Calculated properties

- UCoSb (No. 216): GGA-PBEsol density of states within about 0.2 eV of the Fermi energy 1.910 states/eV per atom, average electron speed at the Fermi level 0.715 10⁵ m/s, degree of spin polarisation around EF 87.41 %, Hill-averaged shear modulus GH 52.77 GPa, E_VRH 139.8 GPa, elastic stiffness coefficient c11 269.3 GPa
- MgTe (R3m): GGA-PBEsol K0 36 GPa
- Ag7Zr6F31 (No. 148): GW (G0W0 from r2SCAN) calculated smallest valence-to-conduction band gap at the same k-point 5.861 eV
- HfS3 (No. 11), +1% [010] uniaxial strain, lateral dimensions fixed: HSE06+D3 calculated E_gap 1.99 eV [experimental value: unstrained HfS3 (monoclinic P2_1/m, P21/m): band gap 2.45 eV (single crystal, UV-VIS absorption)]